Formula; Space group; System; Method; Remark; Result; measured
cubic perovskite BZO; -; -; DFT (PBE); -; "shear modulus (VRH average) 94.40 GPa; VRH Young's modulus 233.8 GPa; C11 289.8 GPa; C12 78.30 GPa; C44 87.50 GPa"; shear modulus 97.2 GPa (polycrystal, 96% dense, 298 K), Young's modulus 240.5 GPa (polycrystal, 96% dense, 298 K)
indium gallium aluminum phosphide InGa2Al3P6; Cm; -; PBE0@PBE; -; calculated band-gap energy 2.82 eV; -
In4O4SeS; P-6m2; -1% biaxial strain in the (0001) plane; r²SCAN+rVV10; -; calculated band-gap energy 0.00 eV; -
vanadium tantalum silicide VTaSi2; Pmmm; at 20 GPa; DFT (LDA); -; "distance from vanadium to the furthest atom in its first coordination sphere 2.799 Å; ΔV/V -8.488 %"; -
B2 cesium bromide; -; at 6 GPa; DFT (r2SCAN); without LO-TO splitting; highest optical phonon frequency at Γ 117 cm^-1; CsBr (Pm-3m) at ambient pressure: highest zone-centre phonon 76.39 cm⁻¹ (measured phonon dispersion)
Ti3SiS8; R-3m; -; DFT (LDA); -; calculated band-gap energy 0.00 eV; -
Cd5ZnSSe5; Cm; +2.4% uniaxial strain along [010], other dimensions held; PET-OMat-S (machine-learned potential); -; "energy relative to the unstrained structure 3.597 meV atom⁻¹; uniaxial stress (tension positive) 1.680 GPa"; -
Cd4Te3Se; P-43m; -; PET-MAD-S 1.6 (machine-learned potential); -; formation enthalpy -0.62 eV/atom; -
lithium aluminum hafnium oxide LiAlHf2O6; Pmm2; on the lattice of LiAlTi2O6; DFT (r2SCAN); -; harmonic mean of the directional hole effective masses 2.766 m₀; -
tungsten vanadium carbide WVC2; P3m1; -; PET-OMat-S (machine-learned potential); -; formation enthalpy 0.26 eV/atom; -
β-cristobalite SiO2; I-42d; +1% biaxial strain in the (001) plane, other dimensions held; DFT (PBE); -; "energy relative to the unstrained structure 0.124 meV atom⁻¹; average in-plane stress (tensile positive) 0.489 GPa"; -
tin germanide SnGe; Imm2; +1.2% uniaxial strain along [010]; revPBE; -; "average DOS within approximately ±0.2 eV of the Fermi level 0.101 states/eV per atom; energy relative to the unstrained structure 1.170 meV atom⁻¹; uniaxial stress (tension positive) 0.807 GPa"; -